First-principles data

2H-SnS$_{2}$ | r²SCAN+D3(BJ) (remark: doubtful: two programs disagree under rev-vdW-DF2) | phonon thermal conductivity along the c-axis at 300 K: 2.287 W/(m K) [experiment: SnS2 (P-3m1): thermal conductivity = 3.45 W/(m K) (nanostructure, 16 nm, in the basal plane, 295 K, microfabricated thermoelectric measurement platform)]
hafnium titanium tin carbide HfTi$_{2}$SnC$_{4}$ in P3m1 | r²SCAN (remark: doubtful) | phonon thermal conductivity along the c-axis at 300 K: 20.14 W/(m K)